DFT-r2SCAN run on kyawthuite (BiSbO4) finished: calculated Eg^dir = 3.41 eV
DFT-HSE06 run on Li2ZnSnO4 in I-4 finished: calculated Eg^dir = 3.64 eV
DFT-HSE06 run on CuNbTe2 in P63mc, #186 finished: calculated Eg^dir = 1.03 eV
DFT-HSE06 run on GaAlO3 in Pna21, #33 finished: calculated Eg^dir = 5.27 eV; vs measured: GaAlO3 (alloy, R-3c): band gap = 6.45 eV (film, XPS energy-loss onset)